HSE06 run on Li2Mg12InGaS16 [P4/mmm, no. 123] finished: calculated band gap = 2.6 eV
G0W0 with the Bethe-Salpeter equation (from r2SCAN) run on CrVO4-type indium orthophosphate [Cmcm, no. 63] finished: energy of the lowest direct exciton by G0W0 and the Bethe-Salpeter equation = 5.53 eV, calculated binding energy of the exciton that the optical gap counts = 0.50 eV
RPA, on RPBE's structures run on TiCu3 [P63/mmc], (0001) surface, sites: 1 finished: adsorption energy of H in the RPA = -0.16 eV, adsorption energy of OH in the RPA = -0.40 eV, adsorption energy of H less that of OH in the RPA = 0.24 eV
HSE06 run on GdCu8Cd3GaGe3Te4Se12 [Pm, no. 6] finished: calculated band gap = 1.1 eV
r2SCAN run on Y2Te3 [R-3m] finished: electronic permittivity by r2SCAN = 7.98
r2SCAN run on RaSc8As4Se6 [P2/m, no. 10] finished: surface energy of the lowest termination of the easiest face = 0.48 J/m², work function of the lowest termination of the easiest face = 1.10 eV
r2SCAN+rVV10 run on SrCaNi2B2N2 [Pmma] finished: formation energy = -0.9 eV/atom
r2SCAN run on Ta5WCrC5 [I4mm, no. 107] finished: magnetic moment = 0.0 μB/atom
r2SCAN run on ScAl3C3 [P63/mmc] finished: shear modulus = 151 GPa, Young's modulus = 352 GPa
r2SCAN run on BaZn2As2 [P-3m1] finished: volume = 24 Å³/atom [expt.: BaZn2As2 (Pnma): volume = 23.19 Å³/atom (diffraction)]
r2SCAN+rVV10 run on MgAl6TcSi16O40(O2)4 [P1] finished: calculated band gap = 1.6 eV
r2SCAN run on NbCu2Au15In2(10-1) surface [C2/m, no. 12] finished: surface energy = 0.9 J/m2
r2SCAN run on Ag2Nb3S6(001) surface [Cmc2_1, no. 36] finished: surface energy = 0.6 J/m2
HSE06 run on TlGa3Mo3O11 [P6_3mc, no. 186] finished: calculated least direct gap = 2.30 eV, calculated band gap with spin-orbit coupling = 2.22 eV
r2SCAN, without spin-orbit coupling, over all directions run on AgBe2AlO4 [R-3m, no. 166] finished: electron effective mass = 1.40 m_e
r2SCAN+rVV10 run on GeOF2(100) surface [Pnma, no. 62] finished: surface energy = 0.1 J/m2
r2SCAN run on Rb2KGaO(O2)2 [P-1, no. 2] finished: bulk modulus = 35 GPa
r2SCAN+U run on Mn8Sb16O33 [P1, no. 1], V_O^{0} center finished: change of the net moment by a vacancy = 0.00 μB
HSE06 run on Sr2ZnGe2OSe6 [P-42_1m, no. 113] finished: calculated band gap = 2.5 eV
r2SCAN+U run on Ca6CoFe(SeO3)8 [I-4, no. 82] finished: shear modulus = 13 GPa, Young's modulus = 37 GPa
r2SCAN+rVV10 run on Se4O7 [P2_1, no. 4] finished: calculated least direct gap = 2.11 eV
r2SCAN run on Ca6ZrO8(100) surface [Fm-3m, no. 225] finished: surface energy = 0.8 J/m2
r2SCAN run on HfTi2AlN [Cmcm, no. 63], V_N^{0} center, N-rich growth conditions finished: formation energy = 4.7 eV
r2SCAN run on GeSeS [Pc] finished: electronic permittivity by r2SCAN = 5.45